compound & space group & method & bulk modulus [GPa] & experiment \\
\hline
C$_{12}$H$_{10}$CoN$_{4}$O$_{6}$V$_{2}$ & P-1 & r2SCAN+rVV10 & 26 & - \\
Ca$_{3}$Ni$_{7}$Cu$_{2}$ & R-3m & DFT (r2SCAN) & 112 & - \\
CrPd8 & I4/mmm & DFT (r2SCAN) & 178 & - \\
Sr$_{2}$CaN & Immm & r2SCAN+rVV10 & 25 & - \\
Y$_{4}$SnTeSe$_{2}$ & P2/m & r2SCAN+rVV10 & 71 & - \\
CaMgGe & Pnma & DFT (r2SCAN) & 51 & - \\
Ca2PdZn3 & R-3m & DFT (r2SCAN) & 66 & - \\
Ag$_{3}$Zn$_{3}$Al & P6$_{3}$/m & DFT (r2SCAN) & 105 & - \\
NbAs & I4$_{1}$md & DFT (r2SCAN) & 172 & bulk modulus 180 GPa (tetragonal, high-pressure XRD) \\
CaMgAu$_{4}$Zn$_{2}$ & R-3m & DFT (r2SCAN) & 72 & - \\
La6GeP2Te3 & C2/m & r2SCAN+rVV10 & 66 & - \\
Y$_{3}$Zn$_{4}$Si$_{4}$ & Immm & DFT (r2SCAN) & 95 & - \\
LiSrBS3 & Pnma & DFT (r2SCAN) & 38 & - \\
FeCoB$_{2}$ & Pmc2$_{1}$ & DFT (r2SCAN) & 278 & - \\
Mg$_{5}$PdAl & P4/mmm & DFT (r2SCAN) & 55 & - \\
ZnCoO(PO4) & P-1 & r2SCAN+U & 117 & - \\